AuAg5 (space group P-62m) was studied in DFT-PBEsol, where its formation energy equals -0.02 eV atom⁻¹.
A neutral Ti vacancy (site 1 of 2) in Ti6GaSi (space group P-6m2) (24-atom cell, from the pure elements) was studied in DFT-PBEsol, where its formation energy equals 1.83 eV.
Within SevenNet-l3i5 (machine-learned potential), monoclinic HfO₂(110) surface (space group #14) (10.8 Å film) is found to have a surface formation energy of 1.31 J/m^2.
CaMgSi₂P₄(100) surface (space group #82) (6.3 Å film) was studied in optB88-vdW, where its CBM depth below vacuum equals 5.63 eV.
A thin (100)-oriented layer of Ti₃Ru₄Al (about 9 Å thick ({110} on the underlying cubic axes)) was studied in v2-sregTM, where its DOS near E_F (about ±0.2 eV) equals 0.631 states/eV per atom.
Within HSEsol, a thin (311)-oriented layer of Li₂O (about 14 Å thick, with Na for the outermost Li) is found to have a calculated smallest direct gap of 2.590 eV.
Within DFT-HSE06, Ta-site Sc in TiTaV₂Ge₂ (space group #99) (1 in 4) is found to have a DOS near E_F (about ±0.4 eV) of 0.333 states/eV per atom.
Within LAK, Ti-site Hf in TiTa₂Sb (space group #131) (1 in 8) is found to have a DOS near E_F (about ±0.4 eV) of 0.901 states/eV per atom.
A sheet of Al2Se3 (space group P3m1) (3 layers) was studied in rVV10 (remark: doubtful), where its electron work function equals 6.48 eV.
A neutral Cr-on-Hf antisite in Hf2WCr3 (space group R-3m) (24-atom cell, from the pure elements) was studied in r2SCAN+rVV10 (remark: doubtful), where its formation energy equals 1.85 eV.
ε-InSe was studied in DD-RSH-CAM, where its calculated widest band gap in the vicinity of the Fermi level equals 1.427 eV and its calculated HOMO-LUMO energy gap ΔE_HL equals 1.427 eV. When it is measured, the band gap is 1.31 eV (4 K, near-band-edge photoluminescence peak).
Within r2SCAN+D3(BJ), a neutral Ge-on-Sn antisite (next to 3 S and 3 Se) in SnGeSSe3 (space group P3m1) (36-atom cell) is found to have a mean radial displacement of the defect's first coordination shell (positive outward) of -0.115 angstrom and a greatest distance moved by any host atom of 0.126 angstrom.
Within PET-OMat-S+D3(BJ) (machine-learned potential), an ultrathin sheet of ordered HfS₁.₅Se₀.₅ (space group #6) (2 layers) is found to have a cleavage energy E_cl of 0.42 J/m^2.
A (110) film of Zr2MoCu (about 7 Å thick) was studied in DFT-r2SCAN, where its DOS near E_F (about ±0.2 eV) equals 0.992 states/eV per atom.
Within DFT-PBEsol, a thin (100)-oriented layer of Rb₂NbO₃F (about 10 Å thick) is found to have a VBM depth below vacuum of 3.79 eV.
VCr₂C₂ (space group #36) was studied in PET-OMat-S (machine-learned potential), where its polycrystalline shear modulus in the Voigt-Reuss-Hill approximation equals 139.5 GPa, its modulus of elasticity (Hill average) equals 358.9 GPa, its Γ-point frequency of the computational cell's topmost phonon branch equals 729.7 cm^-1, its formation energy referenced to the Cmcm phases of Cr₃C₂ and V₃C₂ equals -10.82 meV/atom, its ν_H equals 0.286 and its isotropic aggregate V_P equals 8.503 km s⁻¹.
Within r2SCAN-L, Sc4Nb4Bi3As (space group Amm2) is found to have a calculated energy band gap of 0.00 eV.
Within DFT-PBEsol, CuInSe₂ (space group #121) is found to have a total (electronic + ionic) dielectric constant of 11.9. Measurements on CuInSe2 (I-42d) find a static permittivity of 13.6 (low frequency).
The (001) surface of CaInF6 (space group Fm-3m) (8.6 Å film) was studied in DFT (LDA), where its DOS near E_F (about ±0.2 eV) equals 2.056 states/eV per atom.
Within DFT-r2SCAN, Ni-site Mo in D019 Ni₃In (1 in 18) (remark: doubtful: it includes the strain energy of another functional's geometry) is found to have a substitution energy E_sub of 0.92 eV.
Within DFT-PBEsol, ordered CaZn₀.₅Cd₀.₅As₀.₇₅P₀.₂₅ (space group #6) is found to have a formation energy of -0.72 eV atom⁻¹.
HfZrSn(10-10) surface (space group #189) (20.0 Å film) was studied in DFT-HSE06, where its electron work function equals 3.83 eV.
MgPb₂SSe₂(11-20) surface (space group #156) (4.1 Å film) was studied in SCAN+rVV10, where its CBM depth below vacuum equals 2.97 eV.
A neutral Cu vacancy in SrCuInSe3 (space group P21/m) (24-atom cell) was studied in DFT-r2SCAN, where its mean radial displacement of the defect's first coordination shell (positive outward) equals -0.017 angstrom and its greatest distance moved by any host atom equals 0.168 angstrom.